Calculated properties

PBEsol gives hexagonal CuCNTe in P6_3mc, no. 186 a volume of 22.8 Å³/atom.

SevenNet-l3i5 (machine-learned potential) gives antiperovskite Co4N (under biaxial strain of +1.5% in the (001) plane) a volume of 10.5 Å³/atom.

PET-OMat-S (machine-learned potential) gives cubic Ta11NbCr4 in Pm-3m, no. 221 ([111] axis strained uniaxially by +2%) a volume of 16.7 Å³/atom.

PET-OMAD-S (machine-learned potential) predicts that monoclinic Sc5In2N7 in C2/m, no. 12 (C2/m chemical order, 38% hetero-pairs) has a volume of 11.5 Å³/atom.

GFN1-xTB (tight binding) predicts that monoclinic B4SbAsP2 in Pm, no. 6 has a volume of 13.3 Å³/atom.

r2SCAN+D3(BJ) gives orthorhombic S in Cmcm, no. 63 a volume of 23.7 Å³/atom. When S (Fddd) is measured, the volume is 26.15 Å³/atom (293 K, diffraction).

rVV10 gives triclinic C6H6Cl6FeO9Ru2 in P-1, no. 2 a volume of 15.8 Å³/atom. In the lab, it shows a volume of 16.04 Å³/atom (120 K, diffraction).

r²SCAN gives triclinic AgAu5In4Sb4 in P-1, no. 2 (at 6 GPa) a volume of 22.5 Å³/atom.

vdW-DF-C09 gives monoclinic C6H9GaF3NO in P2_1/c, no. 14 a volume of 9.2 Å³/atom.

r2SCAN+D3(BJ) predicts that rhombohedral LaF2I in R-3m, no. 166 (under biaxial strain of -3% in the (0001) plane) has a volume of 21.1 Å³/atom.

r²SCAN predicts that tetragonal Mg2CdZnSe4 in I-42m, no. 121 has a volume of 25.9 Å³/atom.

HSE06 gives hexagonal BiF3 in P6_3/mmc, no. 194 (at 7.5 GPa) a volume of 12.3 Å³/atom. When BiF3 (Fm-3m) at ambient pressure is measured, the volume is 12.09 Å³/atom (295 K, diffraction).

HSE06+D3 gives fcc Rn a volume of 77.1 Å³/atom.

r²SCAN predicts that trigonal Cd5ZnS5Te in P3m1, no. 156 has a volume of 25.8 Å³/atom.

r²SCAN gives hexagonal AgHF2 in P6_3/mmc, no. 194 (under biaxial strain of +2.4% in the (0001) plane) a volume of 14.2 Å³/atom.

PBEsol gives tetragonal Sn5SSe3Te in I4mm, no. 107 a volume of 27.0 Å³/atom.

r²SCAN gives orthorhombic InAl3P3As in Pmm2, no. 25 a volume of 22.3 Å³/atom.

PET-OMAD-S (machine-learned potential) predicts that rhombohedral In2Al3N3P2 in R3m, no. 160 has a volume of 15.8 Å³/atom.

PET-OMat-S (machine-learned potential) gives rhombohedral Nb8CuNi3Ag12 in R-3m, no. 166 a volume of 17.0 Å³/atom.

PBEsol predicts that SnSiAs2 in I-42d has a volume of 23.2 Å³/atom.

r²SCAN predicts that trigonal Ti6O in P-31m, no. 162 has a volume of 15.2 Å³/atom. Experimentally, it has a volume of 15.43 Å³/atom (diffraction).

HSE06 gives cubic V3PdN in Pm-3m, no. 221 a volume of 11.8 Å³/atom.

PBEsol predicts that tetragonal Pt5GaAs in P4/mmm, no. 123 has a volume of 15.6 Å³/atom.

HSE06+D3 predicts that NbF5 in P4/n (at 4.5 GPa) has a volume of 12.1 Å³/atom. Experiment gives NbF5 (C2/m) at ambient pressure a volume of 14.72 Å³/atom (diffraction).

PBEsol predicts that Cd3Mg3SSe5 in Cm has a volume of 26.5 Å³/atom.

PET-MAD-S 1.6 (machine-learned potential) predicts that cubic ZnSe in Fm-3m, no. 225 (at 2 GPa) has a volume of 18.3 Å³/atom. In experiments on ZnSe (F-43m) at ambient pressure, the volume is 22.55 Å³/atom (diffraction).

r2SCAN+rVV10 gives graphite (C) in P6_3/mmc, no. 194 ([1-100] axis strained uniaxially by +1.5%) a volume of 8.8 Å³/atom. As measured, unstrained C (P63/mmc) has a volume of 8.82 Å³/atom (diffraction).

r²SCAN predicts that tetragonal Ta4Fe5Ge in P4/mmm, no. 123 has a volume of 14.2 Å³/atom.

r2SCAN+D3(BJ) predicts that monoclinic C10H4Cl2N4Te4 in P2_1/c, no. 14 has a volume of 15.8 Å³/atom.

r2SCAN+rVV10 gives rhombohedral C3I3N3 in R-3c, no. 167 a volume of 21.5 Å³/atom.

r2SCAN+rVV10 gives VPt3S8 in C2/m a volume of 18.4 Å³/atom.

r²SCAN predicts that Ag2Sc2Te3Se in Pc has a volume of 32.4 Å³/atom.